compound  symmetry  system  functional  remark  calculated band gap [eV]  measured
WSSe  R3m  at 3 GPa  GW (G0W0@PBE)  -  0.99  WSSe (R3m): optical gap = 1.84 eV (film, 1 layer, photoluminescence band centre)
monoclinic HfO2  P21/c  -  DFT-PBE  -  4.11  band gap = 5.7 eV (monoclinic)
TiCrN2  P3m1, #156  -0.75% [0001] uniaxial strain  DFT-PBE  -  0.00  -
β-Ti3Au  Pm-3n  -  DFT-PBEsol  -  0.00  band gap = 0 eV (A15, a metal, no gap)
cubic SrTiO3  -  -  DFT-r2SCAN  -  2.41  band gap = 3.2 eV (bulk)
K2AgTaS4  Fddd, #70  -  DFT-PBEsol  -  2.44  -
BiSb3Se3Te3  R3m, #160  (001) in-plane biaxial strain of +1.6%  DFT-HSE06  doubtful: the step to a band edge, which was taken from another method's bands, may not hold here  0.21  -
PbO  Cmce, #64  -  HSE06@PBE  -  2.56  PbO (litharge (α, tetragonal), P4/nmm): band gap = 1.9 eV
Cs2Ge2Cl3Br3  P-4m2, #115  using the Cs2Sn2Cl3Br3 cell parameters  HSE06@PBE  -  2.19  -
AuCd3  Pm-3m, #221  (001) in-plane biaxial strain of -0.8%  DFT-PBEsol  -  0.00  -
TaMoAs2I2  Cm, #8  -  vdW-DF-cx  -  0.00  -
MnO2  Fd-3m  -  DFT-PBE  -  0.58  MnO2 (β): band gap = 0.26 eV (thermal gap from intrinsic conduction, intrinsic conductivity vs temperature)
rock-salt AgCl  Fm-3m  +0.8% biaxial strain in the (111) plane  B3LYP  -  2.71  unstrained AgCl (rock-salt, Fm-3m): band gap = 3.2 eV (300 K, indirect)
TiSnF8  -  isolated sheet, both in-plane lattice constants changed by -1%  DFT-PBE  -  4.02  -
GeSnSeTe  R3m, #160  -  HSE06@PBE  -  0.62  -
beta-Si3N4  P63/m, #176  +0.5% [0001] uniaxial strain  DFT-r2SCAN  -  4.87  unstrained Si3N4 (amorphous): band gap = 5.0 eV (298 K)
Ga4P2AsSb  I-4, #82  -  DFT-PBEsol  -  0.69  -
TlInS3  R3m  -  DFT (LDA)  -  0.00  -
GeSiO4  P21  -1% biaxial strain in the (001) plane  HSE06@PBE  -  6.10  -
Ni2Cu  Fm-3m, #225  at 20 GPa  DFT-PBEsol  -  0.00  -
WS2  P63/mmc, #194  +1% [11-20] uniaxial strain  DFT-HSE06  -  1.42  unstrained WS2 (P63/mmc): band gap = 1.4 eV (indirect, bulk)
MoSn2S6  C2/m, #12  -2% [100] uniaxial strain  rev-vdW-DF2  -  0.00  -
Ba2SrHf3O9  P4/mmm, #123  -  PBE0@PBE  -  6.06  -
CdS  P63mc, #186  -  WC  -  0.91  CdS (phase not stated): band gap = 2.42 eV (direct, bulk)